First-principles data

Calculations on LaCrF6 (Fm-3m) with PET-OMat-S (machine-learned potential) yield a V/N of 20 Å³ per atom.
With PET-MAD-S 1.6 (machine-learned potential), we obtain for Hf2TiVTa4Ge4 (Amm2, No. 38) a V/N of 17 Å³ per atom.
Calculations on HfTaV2Ge2 (Cmcm) with DFT (PBEsol) yield a V/N of 16 Å³ per atom.
Calculations on KLi2As (Pmmn, No. 59) with PET-MAD-S 1.6 (machine-learned potential) yield a V/N of 23 Å³ per atom.
With rev-vdW-DF2, we obtain for germanium phosphide (P-3m1, No. 164) a V/N of 20 Å³ per atom. Experiment gives GeP (C2/m) a volume of 20.75 Å³/atom (90 K, diffraction).
With DFT (PBEsol), we obtain for Cu2TiSe3 (Cm, No. 8) (remark: doubtful: it relaxed to a cell whose proportions differ from the given one's by over 8%) a V/N of 21 Å³ per atom.
With HSE06+D3, we obtain for LiO2Cl (P42/ncm, No. 138) a V/N of 14 Å³ per atom. In the lab, it shows a volume of 14.35 Å³/atom (293 K, diffraction).
Calculations on rock-salt calcium telluride (Fm-3m, No. 225) with DFT (r2SCAN) yield a V/N of 33 Å³ per atom. When it is measured, the volume is 31.93 Å³/atom (diffraction).
With PET-OMat-S (machine-learned potential), we obtain for BaCaZn (P4/nmm) a V/N of 36 Å³ per atom.
With DFT (PBEsol), we obtain for TiNbV (P4/nmm, No. 129) a V/N of 16 Å³ per atom.
Calculations on K3RbLi4Te4 (I4mm) with DFT (PBEsol) yield a V/N of 30 Å³ per atom.
Calculations on Nb3W (P4/mmm, No. 123) with SevenNet-l3i5 (machine-learned potential) yield a V/N of 18 Å³ per atom.
Calculations on TiZr8 (P6/mmm, No. 191) with r2SCAN+rVV10 yield a V/N of 22 Å³ per atom.
With SOGGA, we obtain for WIr3 (Pm-3m, No. 221) a V/N of 14 Å³ per atom. In experiments on WIr3 (P63/mmc), the volume is 14.35 Å³/atom (diffraction).
With DFT (r2SCAN), we obtain for Mg4CuSe5 (Immm, No. 71) a V/N of 20 Å³ per atom.
With B1WC, we obtain for Cs2CdNiF6 (Fm-3m, No. 225) (remark: not the ground state) a V/N of 16 Å³ per atom.